First-principles data

crystal, symmetry, system, functional, remark, result, experiment
ZrAuGa, "F-43m, no. 216", "temperature: 300, mass of: Ga, mass: 204.0", "Boltzmann equation in r²SCAN, with Ga's mass set to 204", -, "share of the lattice thermal conductivity that is tunnelling between modes at 300 K by the Boltzmann equation in r2SCAN, with one element's mass changed 0.50 %; share of the heat-carrying phonons' scattering that is by four-phonon collisions at 300 K by the Boltzmann equation in r2SCAN, with one element's mass changed 8.3 %; free path beyond which half of the heat is carried at 300 K by the Boltzmann equation in r2SCAN, with one element's mass changed 83.2 nm; lattice thermal conductivity along a at 300 K by the Boltzmann equation in r2SCAN, with one element's mass changed 15.48 W/(m K); lattice thermal conductivity along b at 300 K by the Boltzmann equation in r2SCAN, with one element's mass changed 15.48 W/(m K); lattice thermal conductivity along c at 300 K by the Boltzmann equation in r2SCAN, with one element's mass changed 15.48 W/(m K)", -
MnNiZn, Cmcm, -, DFT (r2SCAN), -, density 7.91 g/cm³; energy above competing phases 53 meV/atom; cohesive energy 3.30 eV/atom; states at Fermi level 0.33 per eV per atom, -
LiCu2O3, "Pmmn, no. 59", -, DFT (r2SCAN), -, density 5.22 g/cm³; energy above competing phases 28 meV/atom; cohesive energy 4.06 eV/atom; states at Fermi level 0.29 per eV per atom, -
ordered Hf0.5Zr0.5CoSb, "P-4m2, no. 115", "(111) face, nonmagnetic calculation", DFT (r2SCAN), may be polar, surface energy 2.09 J/m2, -
perovskite-type RbNbO3, "Amm2, no. 38", -, "r²SCAN, of the electrons alone, at long wavelengths", -, birefringence 0.239; refractive index 2.156, -
VAsO5, "P4/n, no. 85", temperature: 300, "Boltzmann equation in PET-MAD, on a structure that the potential relaxed and DFT didn't", -, share of the lattice thermal conductivity that is tunnelling between modes at 300 K by the Boltzmann equation in a learned potential 4.04 %; share of the heat-carrying phonons' scattering that is by four-phonon collisions at 300 K by the Boltzmann equation in a learned potential 11.4 %; free path beyond which half of the heat is carried at 300 K by the Boltzmann equation in a learned potential 17.6 nm; lattice thermal conductivity along a at 300 K by the Boltzmann equation in a learned potential 10.02 W/(m K); lattice thermal conductivity along b at 300 K by the Boltzmann equation in a learned potential 10.02 W/(m K); lattice thermal conductivity along c at 300 K by the Boltzmann equation in a learned potential 1.77 W/(m K), -
AlSi8As, Pmn21, -, Boltzmann equation in r²SCAN+rVV10, -, "ratio of the best direction's lattice thermal conductivity to the worst's at 300 K by the Boltzmann equation in r2SCAN 1.98; lattice thermal conductivity in its worst direction at 300 K by the Boltzmann equation in r2SCAN 33.84 W/(m K); mean width of the phonons, as a share of their frequency, at 300 K by the Boltzmann equation in r2SCAN 0.34 %; mean lattice thermal conductivity at 300 K by the Boltzmann equation in r2SCAN 48.87 W/(m K); mean lattice thermal conductivity in r2SCAN with dispersion forces at 300 K in grains of 20 nm 7.19 W/(m K)", -
Au2S, Pn-3m, -, DFT (r2SCAN), -, density 9.62 g/cm³; energy above competing phases -28 meV/atom; cohesive energy 3.38 eV/atom, "density 11 g/cm³ (cubic, 298 K)"
Ta3Co2Ni4Zn3, "P-3m1, no. 164", -, DFT (r2SCAN), -, density 11.72 g/cm³; energy above competing phases 13 meV/atom; cohesive energy 4.93 eV/atom; states at Fermi level 0.58 per eV per atom, -
Li4Ga2Al, "R-3m, no. 166", -, DFT (r2SCAN), -, shear modulus 32 GPa; Young's modulus 76 GPa, -
MoO3, "P63, no. 173", -, HSEsol, -, volume 11.9 Å³/atom, MoO3 (Pnma): volume 12.69 Å³/atom (diffraction)
YZrPd6, "Fm-3m, no. 225", pair: Y Zr, a learned potential, -, "cost of the cheapest exchange of two atoms by a learned potential, in cells that it relaxed and DFT didn't -0.16 eV; height of the lowest other order in the smallest cells, or in any if it lies clearly below the crystal, by a learned potential, in cells that it relaxed and DFT didn't -8 meV per atom", -
NaSbTe2, "R-3m, no. 166", (10-11) face, r²SCAN+rVV10, -, surface energy 0.37 J/m2, -
Cs2BaIr, "Cmcm, no. 63", (010) face, r²SCAN+rVV10, -, work function 2.40 eV, -
Mg2Hf2ZrH10, "R-3m, no. 166", -, DFT (r2SCAN), -, formation energy -0.46 eV/atom, -
Ba3LaIr, "P4/mmm, no. 123", -, DFT (r2SCAN), -, density 5.25 g/cm³; energy above competing phases 51 meV/atom; cohesive energy 3.71 eV/atom; states at Fermi level 0.66 per eV per atom, -
V2Mo3O14, P1, -, r²SCAN+U, -, volume 13.2 Å³/atom, -
ZrPtBe, "Pnma, no. 62", -, DFT (r2SCAN), -, mean ε2 of the transitions between bands from 800 to 2500 nm 35.8; mean absorption of a small sphere in water from 700 to 1350 nm 5.0 μm² per μm³; mean absorption of a small sphere in water from 400 to 700 nm 16.2 μm² per μm³, -
ZnAlAsSe, "P3m1, no. 156", -, r²SCAN+rVV10, -, shear modulus 36 GPa; Young's modulus 94 GPa, -
Na2SnBrCl3, "Imm2, no. 44", -, DFT (r2SCAN), -, calculated band gap 1.89 eV, -
Sc2SiBSe, "P63/mmc, no. 194", -, DFT (r2SCAN), -, density 4.37 g/cm³; energy above competing phases 73 meV/atom; cohesive energy 5.44 eV/atom; states at Fermi level 0.31 per eV per atom, -
CaInB3O7, "Cmm2, no. 35", -, DFT (r2SCAN), -, net magnetic moment 0.00 μB/atom, -
LiGa2SnSb, "R3m, no. 160", temperature: 300, "Boltzmann equation in PET-MAD, on a structure that the potential relaxed and DFT didn't", without scattering by electrons, lattice thermal conductivity along b at 300 K by the Boltzmann equation in a learned potential 8.86 W/(m K); lattice thermal conductivity along c at 300 K by the Boltzmann equation in a learned potential 7.23 W/(m K), -
LaThSe2, "P4/mmm, no. 123", -, DFT-PBEsol, -, net magnetic moment 0.00 μB/atom, -
LiAgV2Te3, "P63mc, no. 186", -, DFT (r2SCAN), -, shear modulus 29 GPa; Young's modulus 75 GPa, -
WMo2Tc3Al, P4/mmm, spin-orbit: if heavy, "the Boltzmann equation for a metal (r²SCAN, scaled by Ziman's formula, with PBEsol's spin-orbit correction)", -, "phonon-limited resistivity at 77 K by Ziman's formula in r2SCAN, with any correction for spin-orbit coupling 2.50 μΩ cm", -
Ca2FeOsO6, "Cm, no. 8", -, r²SCAN+U, -, largest atomic moment 3.86 μB; magnetisation 0.00 T; lead of parallel spins over the best other order -223.9 meV per magnetic atom, -
Ca3Fe2O7, "P21, no. 4", pH: 7, "a Pourbaix diagram (r²SCAN, with tabulated energies of ions and oxides)", -, "driving force to decompose in water at pH 7 and 1.23 V 0.25 eV per atom; share of its atoms other than O and H that dissolve or leave as gas at pH 7 and 1.23 V 60 %; volume of the solids with oxygen that it turns into at pH 7 and 1.23 V, over its own 0.4", -
Cr3MoO6, "R3, no. 146", -, DFT (r2SCAN), -, density 5.72 g/cm³; energy above competing phases 56 meV/atom; cohesive energy 5.56 eV/atom, -
K2NiH4, I4/mmm, -, DFT (r2SCAN), -, volume 17.3 Å³/atom, -
HgZn3BeSe5, P1, carriers: electrons, "PBEsol, with HSE06's band energies", -, "electron mobility from full matrix elements, along the best axis 610 cm²/(V s); weighted electron mobility, the mobility times the density-of-states mass to the power 3/2 34 cm²/(V s); momentum relaxation time of electrons 53 fs; size of the Seebeck coefficient with 10¹⁸ electrons per cm³, by that model 230 μV/K; acoustic phonons' share of the electrons' resistance, to the nearest 5% 0.00 %; electrons' density-of-states mass on HSE06's bands 0.15 mₑ", -
CaMo2O4, "P-1, no. 2", "temperature: 900, bands: hse06, carriers: electrons, doping: 19", r²SCAN's bands fitted to HSE06's (with spin-orbit coupling), -, "band gap of the bands used, in HSE06 with spin-orbit coupling 1.75 eV", -